Calculated properties

When a neutral As antisite on the Pt site (As_Pt) in AsMgPt (No. 216) (vs. pure elements, 48 atoms/cell) is calculated with DFT-PBEsol (remark: doubtful), the defect formation energy is 0.90 eV. When Mn substituting for Sn in ilmenite-type ZnSnO3 (R-3) (1 in 8) is calculated with vdW-DF-C09 (remark: doubtful: it includes the strain energy of another functional's geometry), the energy of substitution is -0.46 eV. When a neutral vacancy on the Pt sublattice (V_Pt) in a sheet of MnO8Pt3 (supercell size: 36 atoms) is calculated with DFT-r2SCAN (remark: not the ground state), the electron affinity χ is 7.55 eV. When the (001) surface of RuGeSi (P4/nmm) (10.7 Å film) is calculated with mBEEF (remark: doubtful), the electron work function is 4.95 eV. We ran GFN1-xTB (tight binding) on a neutral vacancy on the S sublattice (V_S) (site 2 of 5) in NbS5Se3W3 (No. 156) (supercell size: 36 atoms) and found that its D(E) averaged from about 0.4 eV below to about 0.4 eV above E_F is 0.287 states/eV per atom. We ran DFT-HSE06 on an Au substitutional on Zn (Au_Zn) in AlCaZn (No. 12) (1 in every 12 substituted) and found that its energy of substitution is -1.06 eV. We ran HISS on a (100)-oriented film of AgF5K (around 13 Å in thickness, indices relative to the ordered structure's axes, outermost F exchanged for Cl) and found that its calculated bandgap energy is 0.00 eV. We ran MACE-MPA-0 (machine-learned potential) on a neutral vacancy on the S sublattice (V_S) (site 1 of 4) in GeKS4Y (No. 4) (vs. pure elements, 28 atoms/cell) and found that its defect formation energy is 1.88 eV. We ran DFT-r2SCAN on a neutral vanadium self-interstitial in CrGaO6V2 (No. 146) (supercell size: 40 atoms) and found that its total spin magnetic moment of the cell is 9 μ_B and its maximum spin magnetic moment on a single atom is 2.376 μ_B. We ran HSEsol on a (110)-oriented film of Fe4Ge (~9 Å thick, outermost Fe replaced by Co) and found that its calculated bandgap energy is 0.00 eV. We ran DFT-r2SCAN on an As substitutional on O (As_O) (6-fold site) in Ba3Nb2O9Sr (No. 164) (1 in every 18 substituted) and found that its energy of substitution is 6.51 eV. When the (100) surface of W2Al5 (P4/mbm) (4.6 Å film) is calculated with HISS, the calculated bandgap energy is 0.00 eV. We ran DFT (LDA) on a Pb substitutional on Si (Pb_Si) in Cu2HfSi2 (No. 139) (1 in every 10 substituted) (remark: doubtful: it includes the strain energy of another functional's geometry) and found that its energy of substitution is 2.77 eV. We ran SevenNet-0 (machine-learned potential) on F2O6ScSe2Y (No. 6) and found that its volume is 16.0 Å³/atom. We ran DFT-HSE06 on Y substituting for Zr in Rb2ZrCl4Br2 (C2/m) (1 in 4) and found that its calculated widest gap in the density of states around E_F is 4.016 eV and its maximum spin magnetic moment on a single atom is 0.139 μ_B. Measurements on undoped Rb2ZrCl4Br2 (alloy, Fm-3m) find an optical gap of 3.78 eV (optical band gap). When a Se substitutional on Br (Se_Br) in a sheet of BrClO2Sc2 (1 in every 4 substituted) is calculated with DFT-HSE06, the lattice constant a is 3.521 angstrom, the length of lattice vector b is 3.939 angstrom, the height difference Δz between the highest and lowest atoms is 5.753 angstrom, the average nearest-neighbor distance at the 2-coordinate dopant site is 2.724 angstrom and the ΔA_atom/A_atom is 0.038 %. When a neutral vacancy on the Br sublattice (V_Br) in Br2Cl2Cs2Pt (No. 25) (vs. pure elements, 28 atoms/cell) is calculated with WC (remark: doubtful: it includes the strain energy of another functional's geometry), the defect formation energy is 2.94 eV. We ran DFT-PBEsol on the (1 0 1) surface plane of InMg2Rh3 (No. 123) (slab thickness = 11.9 Å) and found that its surface formation energy is 1.94 J/m^2. We ran MACE-MPA-0 (machine-learned potential) on a Sn substitutional on Ti (Sn_Ti) (site 1 of 2) in HfN4Ti2V (No. 99) (1 in every 8 substituted) and found that its energy of substitution is 6.17 eV. We ran DFT-r2SCAN on Al3LaSc2 (No. 123) and found that its volume is 21.9 Å³/atom. We ran DFT-PBEsol on Cs2Rb4Au6SbAs3 (Pm) and found that its volume is 30.7 Å³/atom. When the (110) surface of Ta8Ir (I4/mmm) (13.7 Å film) is calculated with DFT-PBEsol, the surface formation energy is 2.90 J/m^2. We ran r2SCAN+SOC on Sn substituting for Al (site 2 of 2) in Sr3LaTaAl3O12 (Amm2) (1 in 6) and found that its D(E) averaged from about 0.4 eV below to about 0.4 eV above E_F is 0.324 states/eV per atom. When Co8Ga (No. 139) is calculated with MS-PBEl, the D(E) averaged from about 0.4 eV below to about 0.4 eV above E_F is 0.630 states/eV per atom, the spin polarization near the Fermi level is -45.66 % and the maximum spin magnetic moment on a single atom is 1.670 μ_B. When a Cr substitutional on Ti (Cr_Ti) in hexagonal titanium diboride (25% Cr-doped) is calculated with TM, the D(E) averaged from about 0.4 eV below to about 0.4 eV above E_F is 0.262 states/eV per atom, the spin polarization near the Fermi level is 15.78 %, the total spin magnetic moment of the cell is 1.415 μ_B and the maximum spin magnetic moment on a single atom is 1.465 μ_B. When the (0 1 0) surface plane of ordered InP0.5As0.5 (No. 8) (slab thickness = 10.6 Å) is calculated with DFT-r2SCAN, the electron affinity χ is 4.04 eV. When a neutral Se-on-Sn antisite in a sheet of PdSnSe4 (36-atom cell, from the pure elements) is calculated with PET-OMat-S+D3(BJ) (machine-learned potential), the defect formation energy is 1.80 eV. When a neutral vacancy on the O sublattice (V_O) (site 4 of 4) in LiYW2O8 (lithium yttrium tungstate) (No. 13) (supercell size: 48 atoms) is calculated with PBE0, the calculated widest gap in the density of states around E_F is 3.168 eV and the calculated HOMO-LUMO gap is 2.697 eV. When the (0 0 1) surface plane of Co4Sn6Y (No. 121) (slab thickness = 13.9 Å) is calculated with OFR2, the D(E) averaged from about 0.2 eV below to about 0.2 eV above E_F is 0.634 states/eV per atom. We ran PBEsol+U on an Au substitutional on Si (Au_Si) (6-fold site) in BaO9Si4 (No. 188) (1 in every 8 substituted) and found that its total spin magnetic moment of the cell is 1 μ_B and its maximum spin magnetic moment on a single atom is 0.389 μ_B. When a Nb substitutional on Hg (Nb_Hg) in stannite-type Cu2HgSiTe4 (1 in every 5 substituted) is calculated with DFT-r2SCAN (remark: doubtful: the moment doesn't fit the electron count, so bands are partly filled on this k-mesh), the total spin magnetic moment of the cell is 1.5 μ_B and the maximum spin magnetic moment on a single atom is 1.277 μ_B. We ran HISS on the (11-20) surface of InVSe2 (P-6m2) (8.2 Å film) and found that its calculated bandgap energy is 0.00 eV.